SnTe (tin monotelluride) (Pnma) was studied in r2SCAN, where its calculated band-gap energy equals 0.3 eV. In the lab, SnTe (rock salt, Fm-3m) shows a band gap of 0.18 eV.
A freestanding sheet of B2F2O3Pb (P31m) (number of layers: 1) was studied in TPSS, where its calculated band-gap energy equals 4.1 eV.
The (100) surface of Mn4GaAl5 (C2/m) (17.7 Å film) was studied in PBEsol+DMFT, where its calculated band-gap energy equals 0.0 eV.
the BCo2Fe(010) surface (Pnma) (13.0 Å slab) was studied in HSE06, where its calculated band-gap energy equals 0.0 eV.
PRhTi (P-62m) was studied in HSE06, where its calculated band-gap energy equals 0.0 eV.
Within DD-PBE0, Cl2O6P2Te (P-3) is found to have a calculated band-gap energy of 6.4 eV.
the Se3Sn2Sr(10-10) surface (P-3m1) (7.4 Å slab) was studied in GW (G0W0 from r2SCAN), where its calculated band-gap energy equals 1.5 eV.
Within HISS, Cu2GaNi3 (C2/m) is found to have a calculated band-gap energy of 0.0 eV.
GaIn3Pd8Sc2Zn2 (Immm) was studied in optB88-vdW, where its calculated band-gap energy equals 0.0 eV.
Within HSE06, CuFe2Hf2 (C2/c) is found to have a calculated band-gap energy of 0.0 eV.
Within LDA, Co4FeNi4 (I4/mmm) is found to have a calculated band-gap energy of 0.0 eV.
The (001) surface of Nb2O2F3 (C2/c) (5.4 Å film) was studied in PBEsol, where its calculated band-gap energy equals 0.0 eV.
Within HSE06, Hf6MnN2V (Amm2) is found to have a calculated band-gap energy of 0.0 eV.
A (0001) thin film of Cu3Sn (thickness ~8 Å, In replacing the outermost Sn atoms) was studied in PBEsol, where its calculated band-gap energy equals 0.0 eV.
GeSn (Pmma) was studied in PBEsol, where its calculated band-gap energy equals 0.0 eV.
the Bi2HgSn(11-20) surface (R-3m) (6.6 Å slab) was studied in r2SCAN, where its calculated band-gap energy equals 0.0 eV.
Within HISS, the I5K3Na2(010) surface (Immm) (13.7 Å slab) is found to have a calculated band-gap energy of 5.2 eV.
Ag3S6ScY2 (P31m) was studied in r2SCANh, where its calculated band-gap energy equals 3.0 eV.
the MnNaO4Rb2(010) surface (P2_1/m) (11.9 Å slab) was studied in r2SCAN+rVV10, where its calculated band-gap energy equals 1.6 eV.
The (101) surface of Nb5Pd4Au (P4/mmm) (11.1 Å film) was studied in HSE06, where its calculated band-gap energy equals 0.0 eV.
Within HISS+SOC, the PtRb2Te2(100) surface (Immm) (6.0 Å slab) is found to have a calculated band-gap energy of 0.0 eV.
Within HISS, Hg4PbSe5 (Imm2) is found to have a calculated band-gap energy of 1.2 eV.
HfSn2GeO8 (Cmmm) was studied in WC, where its calculated band-gap energy equals 1.9 eV.
Within r2SCAN+SOC, the PdPtScZr(110) surface (F-43m) (9.3 Å slab) is found to have a calculated band-gap energy of 0.0 eV.